According to SevenNet-0 (machine-learned potential), Fe (I4/mmm) (-1.6% uniaxial strain along [100]) has a volume of 10.5 A^3/atom. As measured, unstrained Fe (Im-3m) has a volume of 11.64 Å³/atom (10 K, diffraction).
According to MACE-MPA-0 (machine-learned potential), As₂Ga₅InN₄ (Cm, No. 8) (under uniaxial strain of +1.5% in the [010] direction) has a volume of 15.9 A^3/atom.
According to PBE, Ca2SbTaO6 (I4/m) has a volume of 14.0 A^3/atom.
According to PBE, Al₂Ga₂GeO₈ (C2/m, No. 12) (under uniaxial strain of +2.4% in the [001] direction) has a volume of 11.0 A^3/atom.
At the r2SCAN+rVV10 level, In2AlNP2 (P3m1) (at 4.5 GPa) shows a volume of 19.2 A^3/atom.
At the PBE+D3(BJ) level, ordered WSe₁.₂₅Te₀.₇₅ (P3m1, No. 156) ((0001)-plane biaxial strain: -1.5%) shows a volume of 20.9 A^3/atom.
At the PBEsol level, GeSi7 (R3) (-1.5% biaxial strain in the (0001) plane) shows a volume of 18.0 A^3/atom.
According to PBEsol, B1 CV (pressurized to 5 GPa) has a volume of 8.6 A^3/atom. Experiment gives CV (Fm-3m) at ambient pressure a volume of 9.14 Å³/atom (diffraction).
At the PET-OMAD-S (machine-learned potential) level, CuH₄NaPd (I4̄m2, No. 119) shows a volume of 9.5 A^3/atom.
At the PBE level, CCrSiZr (R3m, No. 160) (pressurized to 6 GPa) shows a volume of 13.0 A^3/atom.
At the PBE+D3(BJ) level, BiS₃Sb (Cm, No. 8) shows a volume of 24.2 A^3/atom.
At the SevenNet-l3i5 (machine-learned potential) level, Ce₃Sn (Pm3̄m, No. 221) shows a volume of 27.7 A^3/atom. In experiments on it, the volume is 29.90 Å³/atom (diffraction).